DFT results

1. CdHgPF (P-6m2): PET-MAD-S 1.6 (machine-learned potential) volume 21.2 Å^3/atom
2. Fe2CoNi (P2/m), biaxial ε∥ = -0.8%, (100) plane: DFT (PBE) volume 11.3 Å^3/atom
3. LaYRh6Sn4 (P6/mmm): DFT (r2SCAN) (remark: doubtful: it includes the strain energy of another functional's geometry) formation enthalpy -0.67 eV atom⁻¹
4. Y2InGaO6 (P-6m2), at 8 GPa: MACE-MPA-0 (machine-learned potential) volume 13.1 Å^3/atom
5. MgScSe2I (I-4m2), at a pressure of 4.5 GPa: PET-OMAD-S+D3(BJ) (machine-learned potential) (remark: without LO-TO splitting) highest phonon wavenumber at q = 0 (without LO–TO splitting) 351 cm-1
6. Mo2S3Se (P21/m), ε = +1.5% along [010], all other strain components zero: optB88-vdW mh* (harmonic average over directions) 0.741 m_0
7. InTe (R3m): DFT (LDA) computed VBM–CBM gap 0.19 eV; vs measured: InTe (tetragonal TlSe-type, I4/mcm): band gap = 0.4 eV (77 K, scanning tunnelling spectroscopy)
8. YScNb2O8 (P2), biaxial ε∥ = +1.5%, (001) plane: DFT (PBEsol) electron band mass 2.72 m_0
9. Ba2LaNbO6 (C2/m), biaxial ε∥ = -1.5%, (010) plane: AM05 electron band mass 0.75 m_0
10. RbGaCuN2 (P-4m2): DFT (LDA) a 3.656 angstrom, c lattice constant 6.166 angstrom, theoretical density 4.973 g/cm3, avg. NN distance rNN 2.180 angstrom
11. ZrTi2MoN4 (R3m), +1.2% biaxial strain in the (10-10) plane: PET-MAD-S 1.6 (machine-learned potential) strain energy per atom 3.548 meV atom⁻¹, average in-plane stress (σxx + σyy)/2 (tensile > 0) 4.416 GPa
12. HgZn5Se6 (Pm), biaxial ε∥ = +2%, (001) plane: DFT (LDA) computed min. direct gap 0.546 eV
13. Ni2CuSn (Fm-3m), +2.4% uniaxial strain along [111]: DFT (PBEsol) volume 13.1 Å^3/atom; vs measured: unstrained Ni2CuSn (Fm-3m): volume = 13.05 Å³/atom (diffraction)
14. Nb4V2C3N3 (P3m1), +3% biaxial strain in the (11-20) plane: DFT (PBEsol) D(E) averaged from about 0.4 eV below to about 0.4 eV above EF 0.525 states/eV per atom, strain energy per atom 27.89 meV atom⁻¹, average in-plane stress (σxx + σyy)/2 (tensile > 0) 13.04 GPa
15. NiSi (P63/mmc): DFT (LDA) total density of states (TDOS) at EF 0.485 states/eV per atom, mean magnitude of the group velocity on the Fermi surface 6.899 10⁵ m/s
16. NaNO2 (Imm2): DFT (PBE) volume 14.0 Å^3/atom; vs measured: volume = 13.92 Å³/atom (diffraction)